At the DFT-LDA level, ordered PbZr$_{0.5}$Hf$_{0.5}$O$_{3}$ (#123) shows a V/N of 13.7 Å³/atom.
According to PBE+D3(BJ), HfVPtSe6 (P3m1) (+1% biaxial strain in the (11-20) plane) has a V/N of 21.7 Å³/atom.
At the r2SCAN meta-GGA level, Ag2 Cu1 Mo2 (#107) shows a V/N of 15.2 Å³/atom.
According to PET-OMat-S (machine-learned potential), As3 Cd4 Cu1 (#187) has a V/N of 23.0 Å³/atom.
According to DFT-LDA, Cu3Au-type Ni$_{3}$Mn has a V/N of 10.4 Å³/atom. Experiment gives Ni3Mn (Pm-3m) a volume of 11.60 Å³/atom (diffraction).
According to GGA-PBEsol, Al2 B2 O7 Pb1 (#155) has a V/N of 14.2 Å³/atom.
At the DFT-LDA level, Li5CuCl6 (C2/m) shows a V/N of 15.3 Å³/atom.
According to GGA-PBEsol, ordered In$_{0.5}$Al$_{0.5}$Sb$_{2}$N$_{3}$ (#156) has a V/N of 17.0 Å³/atom.
According to r2SCAN meta-GGA, B2 MgY has a V/N of 27.8 Å³/atom. Experimentally, it has a volume of 27.37 Å³/atom (diffraction).
At the SevenNet-l3i5 (machine-learned potential) level, Ge2 Hf1 O8 Sn1 (#82) (-0.8% uniaxial deformation along [001]) shows a V/N of 10.6 Å³/atom.
According to GGA-PBEsol, full-Heusler MnRu$_{2}$Ge (remark: not the ground state) has a V/N of 13.0 Å³/atom.
According to PET-OMat-S+D3(BJ) (machine-learned potential), Na2 O6 Si2 Zn1 (#43) (+0.75% uniaxial deformation along [010]) has a V/N of 12.9 Å³/atom. Experimentally, unstrained Na2 O6 Si2 Zn1 (Fdd2) has a volume of 12.87 Å³/atom (diffraction).
According to PET-MAD-S 1.6 (machine-learned potential), Ca1 O12 Pb1 Sb4 (#162) has a V/N of 14.1 Å³/atom.
According to PET-OMat-S+D3(BJ) (machine-learned potential), Nb2 Pd3 Te8 (#55) has a V/N of 25.6 Å³/atom.
According to r2SCAN meta-GGA, zinc-blende tin carbide (#216) has a V/N of 16.1 Å³/atom.
According to MACE-MPA-0 (machine-learned potential), Al1 In1 O3 (#146) has a V/N of 11.2 Å³/atom.
According to SCAN, Sr2TiPbO6 (Fm-3m) has a V/N of 13.5 Å³/atom.
At the PET-OMat-S (machine-learned potential) level, Ba2LaNbO6 (Fm-3m) shows a V/N of 16.9 Å³/atom. When Ba2LaNbO6 (C2/m) is measured, the volume is 16.10 Å³/atom (diffraction).
According to GGA-PBE, dimanganese phosphide (#189) (nonmagnetic calculation) has a V/N of 11.1 Å³/atom. Experimentally, Mn2P (P-62m) has a volume of 12.26 Å³/atom (diffraction).
According to SevenNet-l3i5 (machine-learned potential), As1 F1 Zn2 (#160) has a V/N of 17.5 Å³/atom.
According to SevenNet-0 (machine-learned potential), Nb1 O6 Pb2 Zr1 (#123) has a V/N of 14.4 Å³/atom.
According to r2SCAN meta-GGA, Au1 Ga8 Sb1 (#21) has a V/N of 19.7 Å³/atom.
According to PET-OMat-S (machine-learned potential), Mg5HgSTe5 (Cm) has a V/N of 32.7 Å³/atom.
According to PET-MAD-S 1.6 (machine-learned potential), Al1 As1 Ga1 N1 (#25) has a V/N of 16.1 Å³/atom.